Simulation summary

PET-MAD-S 1.6 (machine-learned potential) gives hexagonal K6ZnSe4 (space group P63mc, No. 186) (at 1.5 GPa) a volume of 30 Å³ per atom.

PBEsol predicts that rock-salt PbTe (at 0.5 GPa) has a volume of 33 Å³ per atom. When PbTe (Fm-3m) at ambient pressure is measured, the volume is 33.60 Å³/atom (diffraction).

PET-OMat-S (machine-learned potential) predicts that Pt4GeSi3 (space group Pm) (+2.4% biaxial strain in the (100) plane) has a volume of 16 Å³ per atom.

PET-OMat-S (machine-learned potential) predicts that zinc-blende InN (-2% uniaxial strain along [111]) has a volume of 16 Å³ per atom. In the lab, unstrained InN (P63mc) shows a volume of 15.39 Å³/atom (diffraction).